## MoMnAlC (P-3m1)
DFT (r2SCAN) results
remark: metallic, and in good metals electrons carry most of the heat
K/μ: 1.60
speed of longitudinal sound waves: 6.97 km s⁻¹
v_t: 4.07 km s⁻¹
v_m: 4.51 km s⁻¹
Debye temperature: 582 K
minimum lattice contribution to the thermal conductivity: 1.6 W/(m K)

## MnNbVSe4 (Cm)
DFT (r2SCAN) results
K/μ: 1.63
speed of longitudinal sound waves: 4.29 km s⁻¹
v_t: 2.50 km s⁻¹
v_m: 2.77 km s⁻¹
Debye temperature: 302 K
minimum lattice contribution to the thermal conductivity: 0.69 W/(m K)

## YbMn2Sb2 (P-3m1)
r2SCAN+rVV10 results
K/μ: 1.74
speed of longitudinal sound waves: 3.60 km s⁻¹
v_t: 2.05 km s⁻¹
v_m: 2.28 km s⁻¹
Debye temperature: 232 K
minimum lattice contribution to the thermal conductivity: 0.50 W/(m K)

## Na2UTe2O10 (No. 12)
DFT (r2SCAN) results
K/μ: 1.63
speed of longitudinal sound waves: 4.24 km s⁻¹
v_t: 2.46 km s⁻¹
v_m: 2.73 km s⁻¹
Debye temperature: 338 K
minimum lattice contribution to the thermal conductivity: 0.88 W/(m K)

## Mn2Co4GaAl (No. 123)
DFT (r2SCAN) results
remark: metallic, and in good metals electrons carry most of the heat
K/μ: 1.78
speed of longitudinal sound waves: 6.48 km s⁻¹
v_t: 3.68 km s⁻¹
v_m: 4.09 km s⁻¹
Debye temperature: 541 K
minimum lattice contribution to the thermal conductivity: 1.5 W/(m K)

## Sc3HfPd4 (R-3m)
DFT (r2SCAN) results
remark: metallic, and in good metals electrons carry most of the heat
K/μ: 3.13
speed of longitudinal sound waves: 4.58 km s⁻¹
v_t: 2.17 km s⁻¹
v_m: 2.44 km s⁻¹
Debye temperature: 277 K
minimum lattice contribution to the thermal conductivity: 0.72 W/(m K)

## tetragonal V5Si3
DFT (r2SCAN) results
remark: metallic, and in good metals electrons carry most of the heat
K/μ: 1.50
speed of longitudinal sound waves: 8.41 km s⁻¹
v_t: 4.99 km s⁻¹
v_m: 5.53 km s⁻¹
Debye temperature: 700 K
minimum lattice contribution to the thermal conductivity: 1.9 W/(m K)
lab value: longitudinal speed of sound = 7.818 km/s (ultrasonic), transverse speed of sound = 4.38 km/s (ultrasonic); V5Si3 (I4/mcm): Debye temperature = 345 K (film, from parallel-resistor fit to resistivity curve, Bloch-Grüneisen resistivity fit)

## SrGa3Sn (Imm2)
DFT (r2SCAN) results
remark: metallic, and in good metals electrons carry most of the heat
K/μ: 3.03
speed of longitudinal sound waves: 3.58 km s⁻¹
v_t: 1.71 km s⁻¹
v_m: 1.93 km s⁻¹
Debye temperature: 199 K
minimum lattice contribution to the thermal conductivity: 0.47 W/(m K)

## CaIrBN (No. 129)
DFT (r2SCAN) results
remark: metallic, and in good metals electrons carry most of the heat
K/μ: 2.23
speed of longitudinal sound waves: 5.74 km s⁻¹
v_t: 3.04 km s⁻¹
v_m: 3.40 km s⁻¹
Debye temperature: 428 K
minimum lattice contribution to the thermal conductivity: 1.2 W/(m K)

## HSO3F (No. 19)
r2SCAN+rVV10 results
K/μ: 1.40
speed of longitudinal sound waves: 3.43 km s⁻¹
v_t: 2.08 km s⁻¹
v_m: 2.29 km s⁻¹
Debye temperature: 300 K
minimum lattice contribution to the thermal conductivity: 0.81 W/(m K)

## BaYBi (No. 139)
r2SCAN+rVV10 results
remark: metallic, and in good metals electrons carry most of the heat
K/μ: 1.99
speed of longitudinal sound waves: 3.09 km s⁻¹
v_t: 1.70 km s⁻¹
v_m: 1.89 km s⁻¹
Debye temperature: 168 K
minimum lattice contribution to the thermal conductivity: 0.32 W/(m K)

## Cs2NaBiCl6 (No. 225)
r2SCAN+rVV10 results
K/μ: 1.82
speed of longitudinal sound waves: 3.29 km s⁻¹
v_t: 1.85 km s⁻¹
v_m: 2.06 km s⁻¹
Debye temperature: 195 K
minimum lattice contribution to the thermal conductivity: 0.39 W/(m K)

## AgCu3O4 (No. 84)
DFT (r2SCAN) results
K/μ: 7.01
speed of longitudinal sound waves: 4.97 km s⁻¹
v_t: 1.72 km s⁻¹
v_m: 1.96 km s⁻¹
Debye temperature: 260 K
minimum lattice contribution to the thermal conductivity: 0.93 W/(m K)

## rhombohedral perovskite HgTiO3 (No. 167)
DFT (r2SCAN) results
K/μ: 2.35
speed of longitudinal sound waves: 6.11 km s⁻¹
v_t: 3.18 km s⁻¹
v_m: 3.56 km s⁻¹
Debye temperature: 471 K
minimum lattice contribution to the thermal conductivity: 1.4 W/(m K)

## HfTi2In (No. 123)
DFT (r2SCAN) results
remark: metallic, and in good metals electrons carry most of the heat
K/μ: 1.76
speed of longitudinal sound waves: 4.64 km s⁻¹
v_t: 2.64 km s⁻¹
v_m: 2.93 km s⁻¹
Debye temperature: 325 K
minimum lattice contribution to the thermal conductivity: 0.76 W/(m K)

## CaSc2MgAu4 (No. 166)
DFT (r2SCAN) results
remark: metallic, and in good metals electrons carry most of the heat
K/μ: 2.37
speed of longitudinal sound waves: 3.41 km s⁻¹
v_t: 1.77 km s⁻¹
v_m: 1.99 km s⁻¹
Debye temperature: 218 K
minimum lattice contribution to the thermal conductivity: 0.53 W/(m K)

## Rb2Mg(H2P2O7)2·2H2O (No. 2)
DFT (r2SCAN) results
K/μ: 1.82
speed of longitudinal sound waves: 3.95 km s⁻¹
v_t: 2.22 km s⁻¹
v_m: 2.47 km s⁻¹
Debye temperature: 322 K
minimum lattice contribution to the thermal conductivity: 0.89 W/(m K)

## IrZnB (No. 11)
DFT (r2SCAN) results
remark: metallic, and in good metals electrons carry most of the heat
K/μ: 2.15
speed of longitudinal sound waves: 5.26 km s⁻¹
v_t: 2.82 km s⁻¹
v_m: 3.15 km s⁻¹
Debye temperature: 411 K
minimum lattice contribution to the thermal conductivity: 1.2 W/(m K)

## V2Mo3Ru (I41/amd)
DFT (r2SCAN) results
remark: metallic, and in good metals electrons carry most of the heat
K/μ: 2.26
speed of longitudinal sound waves: 6.62 km s⁻¹
v_t: 3.49 km s⁻¹
v_m: 3.91 km s⁻¹
Debye temperature: 477 K
minimum lattice contribution to the thermal conductivity: 1.3 W/(m K)

## NbS2Br2 (No. 2)
r2SCAN+rVV10 results
K/μ: 1.71
speed of longitudinal sound waves: 3.33 km s⁻¹
v_t: 1.91 km s⁻¹
v_m: 2.12 km s⁻¹
Debye temperature: 217 K
minimum lattice contribution to the thermal conductivity: 0.47 W/(m K)

## La3MnAl3Sn2 (No. 189)
DFT (r2SCAN) results
remark: metallic, and in good metals electrons carry most of the heat
K/μ: 1.55
speed of longitudinal sound waves: 4.53 km s⁻¹
v_t: 2.66 km s⁻¹
v_m: 2.95 km s⁻¹
Debye temperature: 300 K
minimum lattice contribution to the thermal conductivity: 0.64 W/(m K)

## Y6SeS5 (C2/m)
DFT (r2SCAN) results
remark: metallic, and in good metals electrons carry most of the heat
K/μ: 2.03
speed of longitudinal sound waves: 5.60 km s⁻¹
v_t: 3.05 km s⁻¹
v_m: 3.41 km s⁻¹
Debye temperature: 364 K
minimum lattice contribution to the thermal conductivity: 0.84 W/(m K)

## ZnHfN2 (I-42d)
DFT (r2SCAN) results
K/μ: 2.93
speed of longitudinal sound waves: 5.17 km s⁻¹
v_t: 2.50 km s⁻¹
v_m: 2.81 km s⁻¹
Debye temperature: 352 K
minimum lattice contribution to the thermal conductivity: 1.0 W/(m K)

## Na2BO2(OH) (No. 62)
DFT (r2SCAN) results
K/μ: 3.45
speed of longitudinal sound waves: 5.50 km s⁻¹
v_t: 2.52 km s⁻¹
v_m: 2.84 km s⁻¹
Debye temperature: 386 K
minimum lattice contribution to the thermal conductivity: 1.2 W/(m K)